[vdW-DF2] intermetallic Ta4NbV3Fe4 in P2/m, No. 10: calculated bandgap energy = 0.00 eV
[optB86b-vdW] CdIrF6 (cadmium iridium fluoride) in R-3, No. 148: calculated bandgap energy = 0.00 eV
[HSE06+D3(BJ)] HfZr2Se6 (hafnium zirconium selenide) in P-31c, No. 163, -1% equibiaxial strain in (0001): calculated bandgap energy = 0.90 eV
[PBE0@PBE] rutile GeO2 in P42/mnm, No. 136, -0.5% strain applied along the [100] axis: calculated bandgap energy = 4.20 eV [experimental value: unstrained GeO2 (rutile, P42/mnm): band gap 4.68 eV (10 K, optical absorption)]